PET-MAD-S 1.6 (machine-learned potential) predicts that LiCu3TiTe4 (P-43m) has a lowest optical phonon at the zone centre (negative if imaginary) of 53.25 cm⁻¹. PET-MAD-S 1.6 (machine-learned potential) predicts that hexagonal zirconium dialuminide (ZrAl₂) (P6/mmm) (-4.5% uniaxial deformation along [11̄00], cell otherwise fixed) has an energy relative to the unstrained cell of 24.90 meV/atom and a uniaxial stress, positive in tension of -10.65 GPa. DFT-HSE06 predicts that orthorhombic ZrPb₂ (Cmcm) has a lowest optical phonon at the zone centre (negative if imaginary) of 44.38 cm⁻¹. r2SCAN+SOC gives tetragonal ZrIr₂Zn (P4/mmm) a volume of 15.5 Å³ per atom. r2SCAN+rVV10 predicts that CaPb3Te2Br4 (Pm) has a hole mass (harmonic mean over directions) of 2.249 m_e, a highest zone-centre vibration of the computed cell of 194.8 cm⁻¹ and an energy of mixing from Pb2TeBr2 and Ca2TeBr2 in the R-3m structure of -0.929 meV/atom. DFT-HSE06 predicts that orthorhombic Ge₂Sn₅C (Amm2) has a calculated band gap of 0.00 eV. DFT-r2SCAN gives rhombohedral KNaCa₂Br₆ (R3) (at the lattice parameters of KNaSr₂Br₆) a lowest optical phonon at the zone centre (negative if imaginary) of 40.64 cm⁻¹. DFT-HSE06 predicts that HfOs4Pt (F-43m) has a lowest optical phonon at the zone centre (negative if imaginary) of -79.31 cm⁻¹. DFT-PBEsol gives tetragonal Ti₃WZn₂ (P4/mmm) a density of states within about 0.4 eV of the Fermi level of 0.865 states/eV per atom. AK13 gives trigonal ZrP₂O₆F₂ (P3̄m1) (remark: doubtful) an electron effective mass of 1.46 electron masses. DFT-HSE06 gives rhombohedral Pb₃SnS₄ (R3̄m) (at 8 gigapascals) a volume of 23.3 Å³ per atom. DFT-HSE06 predicts that tetragonal Sc₃CoAu₂ (P4/mmm) (at the lattice parameters of Sc₃CoPd₂) has a density of states within about 0.2 eV of the Fermi level of 0.511 states/eV per atom. DFT-HSE06 predicts that Y2ScInN4 (Cmmm) has a formation energy of -1.37 eV per atom. DFT-r2SCAN predicts that monoclinic Li₂HgSiS₂Se₂ (C2) has a mean distance from the Li site to its 4 nearest neighbours of 2.470 Å. DFT-PBEsol gives monoclinic PbSi₃C₃Sn (Pm) (-2% biaxial strain parallel to (001)) a calculated band gap of 0.00 eV. rVV10 predicts that Ca2In2S5 (P-3m1) (-1.6% biaxial strain in the (0001) plane) has an energy relative to the unstrained cell of 3.804 meV/atom and a mean in-plane stress, positive in tension of -1.520 GPa. In experiments on unstrained CaSnO3 (R-3), the volume is 13.29 Å³/atom (diffraction). r2SCAN+D3(BJ)-ATM predicts that ilmenite-type calcium stannate (uniaxially strained by -3% along [112̄0]) has a volume of 13.2 Å³ per atom. DFT-HSE06 gives Nb2Zn (P4/nmm) (remark: without LO-TO splitting) a highest zone-center phonon of 219 cm⁻¹. LAK predicts that hexagonal Nb₄Cu₃ (P6/mmm) has a density of states within about 0.2 eV of the Fermi level of 0.825 states/eV per atom. PBEsol+DMFT predicts that orthorhombic Cs₂PdSe₂ (Immm) has a largest lasting moment of a d shell in the paramagnet of 0.013 μB and a largest instantaneous moment of a d shell of 0.771 μB. vdW-DF3-opt2 gives orthorhombic AuPdSn (Pmn2₁) (at the lattice parameters of AuInSn) a density of states within about 0.4 eV of the Fermi level of 0.518 states/eV per atom. DFT-PBEsol gives orthorhombic Sc₅YN₆ (Pmmm) a volume of 11.7 Å³ per atom. DFT-PBEsol gives triclinic MgZn₃Ge₄As₈ (P1) a highest zone-centre vibration of the computed cell of 310.4 cm⁻¹ and an energy of mixing from ZnGeAs2 and MgGeAs2 in the Pna21 structure of 6.427 meV/atom. DFT-r2SCAN gives monoclinic Cu₂ZnIn₂Se₅ (Cm) (remark: without LO-TO splitting) a highest zone-center phonon of 232 cm⁻¹. r2SCAN+D3(BJ)-ATM predicts that monoclinic YAgSe₂ (C2/m) has a mean electronic relative permittivity of 6.955 and a long-wavelength refractive index (mean over directions) of 2.637. optB88-vdW gives tetragonal ZrNbAs (I4/mmm) (+1.6% biaxial strain parallel to (001)) a volume of 19.1 Å³ per atom. vdW-DF3-opt1 predicts that monoclinic Sb₂SeSTe (Cc) has a calculated smallest direct gap of 0.525 eV. MACE-MPA-0 (machine-learned potential) predicts that hexagonal Zr₄SnPN₂ (P6̄m2) has a formation energy of -1.31 eV per atom. DFT-PBEsol predicts that rhombohedral Ca₂InIO₆ (R3) (remark: without LO-TO splitting) has a highest zone-center phonon of 616 cm⁻¹. LAK gives tetragonal MgCd₃Te₄ (I4̄2m) a volume of 36.7 Å³ per atom. MS1 predicts that orthorhombic SrMg₂Ti₂O₇ (Imm2) (at 12 gigapascals) (remark: doubtful) has a volume of 10.4 Å³ per atom. rVV10 gives GeSc2S4 (R3m) (remark: doubtful: the gap is so narrow that the bands may be inverted) an electron effective mass of 0.76 electron masses.